Computed values

PET-OMat-S (machine-learned potential) run on Bi₂O₂S (I4/mmm) finished: mean atomic volume = 18.1 Å^3/atom
PBE+D3(BJ) run on ReSSe (P-3m1) finished: mean atomic volume = 17.9 Å^3/atom
PBE run on FeSbAs (Pmn21), +1% biaxial strain in the (001) plane finished: mean atomic volume = 18.0 Å^3/atom
r2SCAN run on TiTa₂Nb₂Ru₅ intermetallic (P4/mmm), +3% biaxial strain in the (001) plane finished: mean atomic volume = 15.8 Å^3/atom
LDA run on cubic K₂SnBr₆, at 2 GPa finished: mean atomic volume = 27.7 Å^3/atom
SevenNet-l3i5 (machine-learned potential) run on CuO (copper oxide) (Fm-3m) finished: mean atomic volume = 9.5 Å^3/atom [experiment: CuO (C2/c): volume = 9.85 Å³/atom (diffraction)]
PBEsol run on cubic Laves phase NbCr₂, -1.2% biaxial strain in the (001) plane finished: mean atomic volume = 13.4 Å^3/atom [experiment: unstrained NbCr2 (Fd-3m): volume = 14.13 Å³/atom (diffraction)]
Stillinger-Weber (force field) run on Cd₃HgS₂Se₂ (Pm) finished: mean atomic volume = 26.3 Å^3/atom
PBEsol run on InGaAlP₃ (indium gallium aluminum phosphide) (P3m1), +3% biaxial strain in the (0001) plane finished: mean atomic volume = 22.9 Å^3/atom
EAM (force field) run on Fe₅Cu₃ intermetallic (I4/mmm) finished: mean atomic volume = 12.0 Å^3/atom
PBE+D3 run on SiS2-type BeCl₂ finished: mean atomic volume = 23.0 Å^3/atom [experiment: volume = 22.58 Å³/atom (diffraction)]
WC run on Ni₆SbTe₂ (I4mm) finished: mean atomic volume = 15.2 Å^3/atom
EAM (force field) run on FePtNi6 (P4/mmm) finished: mean atomic volume = 11.2 Å^3/atom
optB88-vdW run on PtS₂ (platinum sulfide) (P-3m1) (remark: doubtful: it relaxed to a cell whose proportions differ from the given one's by over 8%) finished: mean atomic volume = 18.8 Å^3/atom [experiment: volume = 18.26 Å³/atom (diffraction)]
PBE run on tetragonal Ruddlesden-Popper Sr₃Hf₂O₇, at 5 GPa finished: mean atomic volume = 14.4 Å^3/atom
CHGNet 0.3.0 (machine-learned potential) run on Ta4MnS8 (P63/mmc) finished: mean atomic volume = 19.0 Å^3/atom